First-principles data

We ran PBEsol on PbSnZr2O6 (P4/mmm) and found that its lattice constant a is 4.134 Å, its lattice constant c is 8.268 Å, its calculated density is 7.102 g/cc and its mean nearest-neighbor separation is 2.236 Å.
When Sr2RuO2S2 (Imm2, #44) is calculated with r2SCAN, the density of states within about 0.2 eV of the Fermi energy is 0.421 states/eV per atom.
We ran EAM (force field) on FeCoNi2 (Cmmm) and found that its V/N is 11.1 A^3/atom.
We ran PBE+U on NaFeF3 (Cmcm) (spins ferromagnetic) and found that its largest local spin magnetic moment μ_spin is 3.648 μ_B. Experimentally, NaFeF3 (Pnma) has an ordered moment of 4.25 μB (for Fe, at 2 K, by neutron diffraction, on a powder).
We ran PBEsol on NiAgSi4 (P4/mmm, #123) (-3% biaxial strain in the (001) plane) and found that its V/N is 15.2 A^3/atom.
When ordered CsBr0.5I0.5 (P4/mmm, #123) is calculated with PET-MAD-S 1.6+D3(BJ) (machine-learned potential) (remark: without LO-TO splitting), the ω_max(Γ) is 85 cm-1.
We ran PBE on InBi (F-43m, #216) and found that its V/N is 40.3 A^3/atom. Experimentally, InBi (P4/nmm) has a volume of 29.88 Å³/atom (diffraction).
We ran r2SCAN+rVV10 on SrPbRu2O6 (I-42m, #121) (+1% biaxial strain in the (110) plane) and found that its net magnetization is 0.40 μB/atom.
When BaSiO3 (Amm2, #38) (-2% biaxial strain in the (001) plane) is calculated with RPBE, the V/N is 13.8 A^3/atom.
When SrHfSb2Te2 (P4mm, #99) is calculated with PBE, the V/N is 29.3 A^3/atom.
We ran rev-vdW-DF2 on CrSBr (Pmmn) (remark: without LO-TO splitting) and found that its ω_max(Γ) is 353 cm-1. Measurements on it find a highest zone-centre phonon of 367.5 cm⁻¹ (orthorhombic layered, single crystal, Raman scattering).
When cotunnite-type PbF2 (+3.6% biaxial strain in the (001) plane, other dimensions held) is calculated with PBEsol, the mean nearest-neighbor separation is 2.413 Å, the shortest center-to-vertex distance in the F coordination polyhedron is 2.374 Å and the longest center-to-vertex distance in the F coordination polyhedron is 2.661 Å.
When K2AgCoF6 (Fm-3m, #225) is calculated with r2SCAN (remark: doubtful: it includes the strain energy of another functional's geometry), the ΔEf is -2.36 eV atom⁻¹.
When fluorite CeO2 is calculated with MACE-MPA-0 (machine-learned potential), the V/N is 13.6 A^3/atom. Measurements on it find a volume of 13.19 Å³/atom (295 K, diffraction).
When Pb (Im-3m, #229) is calculated with PBE, the calculated density is 10.88 g/cc, the mean nearest-neighbor separation is 3.450 Å, the lattice constant a is 3.984 Å and the mean bond length between the Pb site and its 8 nearest neighbours is 3.450 Å. When Pb (Fm-3m) is measured, the density is 11.34 g/cm³ (at STP).
We ran GFN1-xTB (tight binding) on BAs (P63mc, #186) (on the lattice of BP) and found that its B0 is 240 GPa. When unstrained BAs (cubic, F-43m) is measured, the bulk modulus is 148 GPa.
When Sc2GaAlO6 (R3) is calculated with MACE-MPA-0 (machine-learned potential), the ΔEf is -3.09 eV atom⁻¹.
We ran rev-vdW-DF2 on FeVN2Br2 (P-6m2, #187) and found that its ΔEf is -0.29 eV atom⁻¹.
We ran PBE on Pt5RuGe2Si (Pm, #6) (+1% biaxial strain in the (100) plane) and found that its V/N is 15.5 A^3/atom.
When Hg2ZnTe3 (C2, #5) (+1% uniaxial strain along [100], other dimensions held) is calculated with LDA (remark: doubtful), the direction-averaged hole mass mh (harmonic mean) is 0.496 m₀.
We ran PBE on In6GaAs7 (R3m, #160) (-0.5% biaxial strain in the (0001) plane) and found that its V/N is 28.6 A^3/atom.
When MoN (I4/mmm, #139) is calculated with LDA (remark: doubtful: it includes the strain energy of another functional's geometry), the ΔEf is -0.49 eV atom⁻¹. Experiment gives MoN (phase not stated) a formation enthalpy of -70 kJ/mol, or -0.363 eV/atom.
When Heusler TiAlRu2 (Fm-3m) is calculated with LDA, the density of states within about 0.2 eV of the Fermi energy is 0.875 states/eV per atom and the mean Fermi speed is 3.410 10⁵ m/s.
When AgCrSeTe (R3m) is calculated with MS2, the calculated Eg is 0.47 eV.
When Ta2S5 (P2/m) (at 3 GPa) is calculated with rev-vdW-DF2, the density of states within about 0.2 eV of the Fermi energy is 0.532 states/eV per atom.
When pyrochlore Ca2Nb2O7 (+1% biaxial strain in the (110) plane, other dimensions held) is calculated with PBEsol, the strain energy Es is 2.694 meV atom⁻¹ and the average in-plane normal stress (+ tensile, − compressive) is 3.490 GPa.
We ran LDA on AuGaSe2 (P3m1, #156) and found that its V/N is 24.4 A^3/atom.
When Sc2InGaO6 (R3) (-3.6% biaxial strain in the (0001) plane) is calculated with PBEsol, the relative change in the (0001) interplanar spacing is 3.666 %.
We ran r2SCAN on Ti3Mo3Al4 (Amm2) and found that its density of states within about 0.2 eV of the Fermi energy is 0.367 states/eV per atom.
When cubic CsMnF3 (Pm-3m) is calculated with r2SCAN (remark: not the ground state), the Poisson's ratio (Voigt–Reuss–Hill average) is 0.293, the longitudinal acoustic velocity (polycrystalline average) is 4.826 km/s, the isotropic aggregate VS is 2.612 km/s and the Debye temperature from elastic wave velocities is 343.3 K.
When Li2AgNbO4 (P-6m2) is calculated with AM05, the calculated Eg is 0.00 eV.
When Al2GaP2As (P3m1, #156) (+1% uniaxial strain along [11-20]) is calculated with PBE, the V/N is 21.9 A^3/atom.